When Al5PAs3Sb in R3m, #160 is calculated with GFN1-xTB (tight binding), the minimum optical phonon frequency ω_min at the Γ point (imaginary modes negative) is -26.83 cm-1.
We ran r2SCAN on La2Pd2Si in Immm, #71 and found that its a-axis lattice constant is 4.528 Å, its cell length b is 5.674 Å, its cell length c is 8.683 Å, its D_calc is 7.723 g/cm3 and its mean nearest-neighbour (NN) spacing is 2.803 Å.
When ZnMoN2 in P6_3/mmc, #194 (-0.5% biaxial strain in the (0001) plane) is calculated with r2SCAN, the out-of-plane strain normal to (0001) is 0.262 %.
We ran HSE06 on W2Si in P-3m1 and found that its enthalpy of formation is 0.25 eV/atom.
We ran HSE12 on InAl3N2As2 in P3m1, #156 and found that its calculated band gap Eg is 0.00 eV.
When Zn3Pt6CoNi2 in C2/m, #12 is calculated with PBEsol+DMFT, the calculated band gap Eg is 0.00 eV.
We ran PBEsol on In2Ga3P3As2 in R3m, #160 and found that its GH is 38.06 GPa, its VRH-averaged elastic modulus E is 96.47 GPa, its c11 is 124.1 GPa, its c12 is 42.89 GPa, its c13 is 36.66 GPa and its c33 is 141.9 GPa.
When RbSnGaF6 in P1, #1 (on the lattice of RbSnAlF6) is calculated with r2SCAN (remark: doubtful), the minimum optical phonon frequency ω_min at the Γ point (imaginary modes negative) is 30.31 cm-1, the average electronic part of the relative permittivity is 2.483 and the long-wavelength index of refraction (isotropic average) is 1.576.
We ran PBEsol on Ti4AsSiN2 in P-6m2, #187 and found that its mean density of states in a window of roughly ±0.2 eV centred on EF is 0.460 states/eV per atom, its GH is 105.3 GPa, its VRH-averaged elastic modulus E is 266.7 GPa, its c11 is 277.6 GPa, its c12 is 127.3 GPa and its c13 is 143.0 GPa.
When CuIrSnS4 in Imma is calculated with PBEsol, the average electron effective mass is 0.43 m_e.
When Ga3AlO6 in R-3, #148 is calculated with MACE-MPA-0 (machine-learned potential), the Γ-point frequency of the computational cell's topmost phonon branch is 720.4 cm-1.
When K2AuCuTe2 in C2/m, #12 is calculated with PET-OMat-S+D3(BJ) (machine-learned potential), the enthalpy of formation is -0.53 eV/atom.
We ran HSE06 on CaAgGaSe2S in P1 and found that its calculated band gap Eg is 2.19 eV.
When Sc2RhPt in P4/mmm, #123 is calculated with MACE-MPA-0 (machine-learned potential), the compression modulus is 135 GPa.
We ran rev-vdW-DF2 on CdO in Fm-3m, #225 (remark: without LO-TO splitting) and found that its ω_max(Γ) is 257 cm-1. When it is measured, the highest zone-centre phonon is 262 cm⁻¹ (rocksalt, infrared measurements).
When InZr2Ti in P4/mmm, #123 is calculated with PBEsol (remark: without LO-TO splitting), the ω_max(Γ) is 253 cm-1.